First-principles data

* tetragonal MoSi2, +1.5% biaxial strain in the (110) plane: PBE out-of-plane strain normal to (110) -0.512 %
* TiSi in Fm-3m, no. 225: PBEsol bulk modulus K 124 GPa
* CdS in P63mc, started as P63mc: HSE06@PBE calculated bandgap 2.0 eV [experiment: CdS (wurtzite, zincblende): band gap 2.42 eV (300 K, direct)]
* MnCo7 in P4/mmm, -1.2% biaxial strain in the (001) plane: PBEsol magnetic moment 1.3 μ_B/atom
* GeSiO4 in I41/amd: r2SCAN electron effective mass m* 0.29 m_e
* Ba2ZrSnO6 in P4/mmm, no. 123: PBE calculated bandgap 1.9 eV [experiment: BaZr0.5Sn0.5O3 (alloy, Pm-3m): band gap 4.2 eV (UV-vis diffuse reflectance at room temperature)]
* half-Heusler LiZnAs in F-43m, no. 216: rSCAN bulk modulus K 61 GPa
* LiMn2N2F2 in Cm, no. 8, +1% biaxial strain in the (001) plane, other dimensions held: PBE+U (remark: not the ground state; doubtful) electron effective mass m* 0.92 m_e
* LiCrPBr in P3m1, no. 156, +3% biaxial strain in the (0001) plane: SevenNet-l3i5 (machine-learned potential) volume 20 A^3/atom
* MgZnO2 in Pmn21: PBEsol volume 12 A^3/atom
* cubic antiperovskite Li3OCl, +2.25% biaxial strain in the (111) plane: HSE06 calculated E_g^dir 6.365 eV
* RuPdGe in P4/nmm, no. 129: PET-OMat-S (machine-learned potential) formation energy per atom -0.1 eV atom⁻¹
* rock-salt HfN in Fm-3m: r2SCAN (remark: without LO-TO splitting) maximum zone-center phonon frequency (no LO-TO splitting) 500 cm^-1
* HfZrS4 in P-3m1, no. 164, -0.8% biaxial strain in the (0001) plane: PBE+D3(BJ) volume 21 A^3/atom
* Hf2SnSiO8 in I-4m2, no. 119, +3% biaxial strain in the (001) plane, other dimensions held: HSE06@PBE calculated E_g^dir 4.784 eV
* HfZr3Se8 in P-42m: SevenNet-0+D3(BJ) (machine-learned potential) formation energy per atom -1.2 eV atom⁻¹
* Sc2TaNbO8 in P2, no. 3, +2.4% uniaxial strain along [100]: PBEsol unit-cell parameter a 4.923 angstrom, unit-cell parameter b 5.609 angstrom, c-axis lattice parameter 5.048 angstrom, calculated density 5.859 g/cm³, avg. NN distance r_NN 1.951 angstrom, shortest Ta–X distance (X in the first shell) 1.904 angstrom
* HfZr2TiO8 in C222, no. 21, +0.8% uniaxial strain along [001]: r2SCAN min. optical phonon freq. at Γ (imag. as negative) 98.28 cm^-1
* alpha-GaPO4, -0.5% uniaxial strain along [11-20]: PBE (remark: doubtful) harmonic mean of the directional hole effective masses 6.872 m_e
* ThB6 in Pm-3m, no. 221, +1.6% biaxial strain in the (001) plane: MACE-MPA-0 (machine-learned potential) min. optical phonon freq. at Γ (imag. as negative) 80.90 cm^-1
* Si5C in I-4m2, no. 119, +2% uniaxial strain along [001]: PET-MAD-S 1.6 (machine-learned potential) volume 16 A^3/atom
* CdZn3S2Se2 in P3m1, no. 156: SCAN (remark: doubtful: it includes the strain energy of another functional's geometry) formation energy per atom -0.8 eV atom⁻¹
* TaWSi2 in R-3m, no. 166: MS2 density of electronic states g(E) within roughly 0.2 eV on either side of the Fermi level 0.727 states/eV per atom, avg. Fermi velocity v_F 4.619 10⁵ m/s
* SnSb2Se2Te2 in R-3m, no. 166, +1.6% biaxial strain in the (0001) plane, other dimensions held: PBEsol density of electronic states g(E) within roughly 0.2 eV on either side of the Fermi level 0.232 states/eV per atom, elastic strain energy 5.079 meV atom⁻¹, average in-plane stress (σ_xx + σ_yy)/2 (tensile > 0) 1.805 GPa